Computed values

| Compound | Symmetry | Case | lab value | Method | Remark | net magnetization [μ_B/atom] |
|---|---|---|---|---|---|---|
| MoRuIrO6 | P-3m1 | P-3m1 order with 33% unlike pairs | - | PBEsol | not the ground state | 0.21 |
| H6VO3F3 | R3m | at 6 GPa | - | PBEsol | - | 0.15 |
| Ba2UMnS6 | Fm-3m | - | - | AM05 | - | 0.50 |
| CrRh3 | Pm-3m, No. 221 | ε_[111] = +3.6%, uniaxial | - | r2SCAN | - | 0.44 |
| Heusler MnCo2Si | Fm-3m, No. 225 | - | saturation moment per atom = 1.25 μB (Heusler L2_1, low temperature magnetometry) | M06-SX | - | 1.30 |
| MnFe2Pt2Ni | P4/mmm, No. 123 | - | - | revTPSS | not the ground state | 1.86 |
| Fe3Ir8 | C2/m, No. 12 | - | - | r2SCAN | - | 0.89 |
| Mn3CoPtNi | P4mm, No. 99 | - | - | r2SCAN | - | 2.32 |
| Ba2MnP2O8 | C2/m, No. 12 | biaxially strained by +0.8% in the (001) plane | - | PBEsol | - | 0.38 |
| Mg2GdCu | I4/mmm, No. 139 | at the lattice parameters of Mg2GdAg | - | HSE06 | - | 0.00 |
| Mn2B2Sn | Cmmm | - | - | mBEEF | - | 0.84 |
| FeCo3 | Pm-3m | on the lattice of TiCo3 | - | HSE06 | - | 2.19 |
| Sr3V2Se7 | I4/mmm | at 4.5 GPa | - | PBEsol | - | 0.18 |
| Ag3RuF7 | Cm, No. 8 | - | - | TASK | - | 0.18 |
| Mn3Pt | Pm-3m, No. 221 | uud spin arrangement | - | PBEsol | - | 0.30 |
| MnCo | Pm-3m | - | - | PBEsol | - | 2.00 |
| UFeSn | P-62m, No. 189 | - | - | PBEsol+SOC | doubtful | 0.32 |
| Gd2B3C2 | Cmmm, No. 65 | +1.5% uniaxial deformation along [001], cell otherwise fixed | - | r2SCAN | - | 2.07 |
| CrAg5 | C2/m, No. 12 | - | - | PBEsol | - | 0.00 |
| Fe6TlSn | P4/mmm | on the lattice of Fe6AlSn | - | PBEsol | - | 1.49 |
| Ni2CoAl4 | P4/mmm, No. 123 | - | - | PBEsol+SOC | - | 0.09 |
| KTlInTiCl6 | R3, No. 146 | biaxially strained by -1% in the (11-20) plane | - | PBEsol | - | 0.10 |
| Sr2LuFeO6 | Fm-3m, No. 225 | biaxially strained by +2% in the (001) plane | - | mBJ | not the ground state | 0.30 |
| Ba2CuFeO3S | P4/nmm | -3.6% biaxial strain in the (100) plane, other dimensions held | - | mBEEF | - | 0.61 |
| BaYb2NiO5 | Immm, No. 71 | ε_[001] = -0.75%, uniaxial | - | r2SCAN | 4f moments left out | 0.22 |
| Rh2Co | C2/m, No. 12 | - | - | PBEsol | doubtful | 0.81 |
| VSi4C5 | R3m, No. 160 | - | - | EV93 | - | 0.08 |
| SrIrRhO6 | P-31m, No. 162 | - | - | LDA | - | 0.00 |
| UCoP2 | P4/nmm, No. 129 | ε_[001] = +3%, uniaxial | - | PBEsol | doubtful | 0.49 |
| Pt4Ni3Sn | I4/mmm, No. 139 | collinear AFM, moments changing sign from one (100) plane to the next | - | optPBE-vdW | - | 0.00 |
| Co6PdNi5 | Immm, No. 71 | - | - | PBEsol | - | 1.15 |
| Hf3Cr2In3 | Immm | spins alternating (110) planes | - | r2SCAN | - | 0.00 |